Compound  Symmetry  System  Method  Remark  Result  experiment
indium aluminum nitride (InAl3N4)  #156  -  GGA-PBEsol  -  a 3.207 Å; unit-cell edge length c 10.46 Å; density 4.488 g/cm³; average nearest-neighbor distance 1.914 Å; smallest first-neighbour distance of nitrogen 1.873 Å; longest N bond length in the first coordination shell 2.184 Å  -
Al3P2As  #156  -  PW91  -  atomic volume 22 Å³/atom  -
In2AlAs3  P-3m1  -  GGA-PBEsol  -  N(E) within ~0.4 eV of EF 0.450 states/eV per atom  -
Hf3S4Se2  #164  P-3m1 atomic arrangement with 17% mixed pairs  PBE+D3(BJ)  doubtful: the gap is so narrow that the bands may be crossed or inverted  calculated bandgap energy 0.1 eV  -
indium gallium nitride (In3GaN4)  #156  -  GGA-PBE  -  E_form 0.0 eV atom⁻¹  -
Sb3O7F  #65  -  GGA-PBE  -  density 6.018 g/cm³; average nearest-neighbor distance 1.984 Å; a 6.507 Å; unit-cell parameter b 10.98 Å; unit-cell edge length c 3.833 Å; average Sb-site bond length (first coordination sphere) 2.041 Å  -
alpha-Fe2O3  #167  +4.5% (0001) biaxial strain, out-of-plane dimension fixed  r2SCAN meta-GGA  -  magnetic moment per atom 0.0 μB/atom  unstrained Fe2O3 (α (hematite), R-3c): saturation moment per atom = 0.002 μB (in a saturating field, along perpendicular to [111], weak ferromagnetic moment of canted antiferromagnet)
high-temperature clinoenstatite (MgSiO3)  #15  +0.5% (010) biaxial strain  GGA-PBE  doubtful  directionally averaged hole effective mass (harmonic mean) 2.829 m_e  -
Fe-Co-Pd-Ni compound Fe3CoPdNi  #8  uniaxial [001] strain of +1.2%  SevenNet-l3i5 (machine-learned potential)  -  strain energy per atom 0.432 meV per atom; uniaxial stress (tension positive) 0.903 GPa  -
Al2PAs  #160  +3% axial strain along [0001] at fixed cross-section  GFN1-xTB (tight binding)  -  strain energy per atom 7.352 meV per atom; uniaxial stress (tension positive) 3.565 GPa  -
Cs-Na-Au compound CsNaAu2  #123  -  PBEsol+D3(BJ)  -  N(E) within ~0.2 eV of EF 0.083 states/eV per atom  -
Al4Te2SeS  #156  -  PBE+D3(BJ)  -  atomic volume 27 Å³/atom  -
indium gold oxide (InAuO)  #67  -2.25% (001) biaxial strain, out-of-plane dimension fixed  GGA-PBE  -  average nearest-neighbor distance 2.133 Å; smallest first-neighbour distance of indium 2.342 Å; longest In bond length in the first coordination shell 2.342 Å  -
GeSi2O6  C2  -1% biaxial strain in the (001) plane  r2SCAN meta-GGA  -  atomic volume 13 Å³/atom  -
Si3Ge5  #156  -  PET-OMat-S (machine-learned potential)  -  atomic volume 22 Å³/atom  -
barium rhodium manganese oxide (Ba3RhMn2O9)  #160  -  GGA-PBE  doubtful  N(E) within ~0.4 eV of EF 0.314 states/eV per atom; spin polarisation in the vicinity of the Fermi level -37.66 %  -
Ba3Ti2PbO9  Cmmm  -  WC  -  electron effective mass m* 0.47 m_e  -
tantalum tungsten molybdenum carbide (Ta2W3MoC6)  #8  -  GGA-PBE  doubtful: it includes the strain energy of another functional's geometry  E_form -0.2 eV atom⁻¹  -
chromium niobium carbide (CrNbC)  #10  -  PET-OMat-S (machine-learned potential)  -  lowest zone-centre optic mode frequency (negative when imaginary) 168.9 1/cm  -
indium gallium phosphide (InGaP2)  #115  constrained to the InGaAs2 lattice  PET-MAD-S 1.6 (machine-learned potential)  -  c44 45.42 GPa; VRH Poisson's ratio 0.173; polycrystalline longitudinal elastic wave velocity vl 4.809 km/s; isotropic aggregate VS 3.024 km/s; Debye temperature from elastic wave velocities 336.4 K  -
γ-Li3PO4  -  -2% (001) biaxial strain  GGA-PBEsol  -  electron effective mass m* 0.63 m_e  -
sodium antimonide (NaSb)  #225  -  MS2  -  calculated bandgap energy 0.0 eV  NaSb (P21/c): band gap = 0.82 eV
lead zinc selenide (Pb4ZnSe5)  #139  constrained to the Pb4SnSe5 lattice  GGA-PBEsol  -  average nearest-neighbor distance 2.772 Å; mean Zn-site bond distance (CN = 6) 2.860 Å  -
Si6C  #160  -  GGA-PBEsol  -  a 3.622 Å; unit-cell edge length c 63.38 Å; density 2.499 g/cm³; average nearest-neighbor distance 2.156 Å; smallest first-neighbour distance of silicon 1.910 Å; longest Si bond length in the first coordination shell 2.341 Å  -
rutile SnO2  P42/mnm  -  LDA (VWN)  -  calculated direct band gap 1.091 eV  band gap = 3.54 eV
fcc Ir  -  -  GGA-PBEsol  -  N(E) within ~0.2 eV of EF 0.896 states/eV per atom; average Fermi velocity 8.009 10⁵ m/s; Hill shear modulus 244.2 GPa; E_Hill 605.9 GPa; c11 648.1 GPa; c12 259.2 GPa  shear modulus = 210 GPa (fcc), Young's modulus = 538 GPa (fcc, 298 K), C11 = 600 GPa (fcc, 298 K, adiabatic), C12 = 249 GPa (fcc)
rubidium copper oxide (RbCuO)  #139  -  r2SCAN meta-GGA  -  a 9.496 Å; unit-cell edge length c 5.823 Å; density 4.175 g/cm³; average nearest-neighbor distance 2.168 Å  a = 9.541, c = 5.812 Å (diffraction)
wurtzite BN  -  -0.75% (0001) biaxial strain  GGA-PBEsol  -  strain energy per atom 2.519 meV per atom; avg. in-plane stress (+ = tension) -8.429 GPa  -
perovskite RbFeF3  -  -  DFT-LDA  not the ground state  calculated bandgap energy 0.0 eV  -
tin germanide (SnGe15)  #156  -  rSCAN  doubtful: it includes the strain energy of another functional's geometry  E_form 0.0 eV atom⁻¹  -
yttrium scandium indium nitride (Y2ScInN4)  #160  -  GGA-PBE  -  directionally averaged hole effective mass (harmonic mean) 0.431 m_e  -
Pb5SSeTe3  #107  uniaxial [001] strain of -1.6%  DFT-LDA  doubtful: the gap is so narrow that the bands may be crossed or inverted  calculated direct band gap 0.144 eV  -